Computed values

[LAK] InSbSTe₂, sheet, on the lattice of BiSbSTe2 (remark: doubtful): E_vac − E_VBM = 5.9 eV
[PBE] CaCdAsBr (space group Pmm2), at 2 GPa: crystal density = 5.035 g/cm³, mean nearest-neighbour distance = 2.888 Å, distance from cadmium to the closest atom in its first coordination shell = 2.887 Å, distance from Cd to its farthest first-shell neighbor = 2.887 Å, relative volume variation = -30.64 %
[r²SCAN] ordered CuS₀.₅Se₀.₅ (space group No. 156): density of electronic states g(E) within roughly 0.4 eV on either side of the Fermi level = 0.297 states/eV per atom
[r²SCAN] CoP (space group P63/mmc): cell volume per atom = 12 Å³ per atom [observed: CoP (Pnma): volume 11.66 Å³/atom (diffraction)]
[GW (G0W0 from PBE)] hexagonal gallium nitride: theoretical E_gap = 2.8 eV [observed: band gap 3.5 eV (wurtzite)]
[PBE0@PBE] Pb₃SSeTe (space group No. 44): theoretical min. direct gap = 1.741 eV
[PET-OMat-S (machine-learned potential)] HfLa₂BaO₆ (space group No. 123): cell volume per atom = 18 Å³ per atom
[PBE] Ta3Nb3C2N4 (space group Pm): cell volume per atom = 12 Å³ per atom
[r²SCAN] CsRbAgSbCl6 (space group F-43m): me* = 0.36 m_0
[PET-OMat-S (machine-learned potential)] TiNb₂ZrSi₄ (space group No. 25), at 5 GPa (remark: doubtful: this method may have relaxed the cell to another structure than the given one): cell volume per atom = 16 Å³ per atom
[PBEsol] ordered Cd₀.₂₅Zn₀.₇₅S (space group No. 38): cell volume per atom = 21 Å³ per atom
[PBEsol] Sc3NiC4 (space group Immm): cell volume per atom = 11 Å³ per atom
[PBEsol] ordered Hf₀.₅Zr₀.₅O₂ (space group No. 4), +2.4% biaxial strain in the (001) plane: a-axis length = 5.155 Å, lattice constant b = 5.177 Å, length of lattice vector c = 5.155 Å, crystal density = 8.056 g/cm³, mean nearest-neighbour distance = 2.089 Å, distance from hafnium to the closest atom in its first coordination shell = 2.061 Å
[PBEsol] CdKSb (space group No. 129), -1.5% uniaxial strain along [110]: ΔE vs. the undeformed cell = 0.793 meV/atom, tension-positive uniaxial stress = -0.562 GPa
[r²SCAN] SnSSe, sheet (remark: doubtful): E_vac − E_VBM = 6.7 eV
[PBEsol] IrRuNa₄O₆ (space group No. 5): a-axis length = 5.425 Å, lattice constant b = 9.391 Å, length of lattice vector c = 5.578 Å, crystal density = 5.958 g/cm³, mean nearest-neighbour distance = 2.103 Å, cell angle beta (conventional cell) = 109.3 °
[r²SCAN] ordered In₀.₇₅Al₀.₂₅P (space group No. 215), -2.4% biaxial strain in the (001) plane: crystal density = 4.331 g/cm³, mean nearest-neighbour distance = 2.434 Å, distance from phosphorus to the closest atom in its first coordination shell = 2.376 Å, distance from P to its farthest first-shell neighbor = 2.532 Å, out-of-plane strain ε⊥ for the (001) orientation = 2.507 %
[r2SCAN+D3(BJ)+SOC] delta-molybdenum mononitride (space group No. 186), +2.25% biaxial strain in the (0001) plane: density of electronic states g(E) within roughly 0.4 eV on either side of the Fermi level = 0.356 states/eV per atom
[PBEsol] zirconium nitride chloride, sheet, +1.2% biaxial strain in its plane: lowest zone-center optical phonon frequency (negative if imaginary) = 72.19 cm^-1
[LDA] Al₆NiCoRu₄ (space group No. 65), +2% biaxial strain in the (001) plane (remark: doubtful): density of electronic states g(E) within roughly 0.4 eV on either side of the Fermi level = 0.550 states/eV per atom, largest local magnetic moment (spin contribution) = 0.001 μB
[PBE] Bi₂Au (space group No. 225): crystal density = 11.51 g/cm³, mean nearest-neighbour distance = 3.066 Å, a-axis length = 7.080 Å, Bi-site bond length averaged over the 4 nearest neighbours = 3.066 Å
[PBEsol] ordered AgCl₀.₅Br₀.₅ (space group No. 38), on the lattice of In2ClBr: mean nearest-neighbour distance = 2.551 Å, mean distance between the Ag site and its first-shell neighbors = 3.342 Å
[HSE06@PBE] Ag₂KCs₃Sb₂ (space group No. 6): theoretical E_gap = 1.6 eV
[PBEsol] tantalum pentoxide (space group No. 59), +1.5% biaxial strain in the (001) plane: me* = 0.41 m_0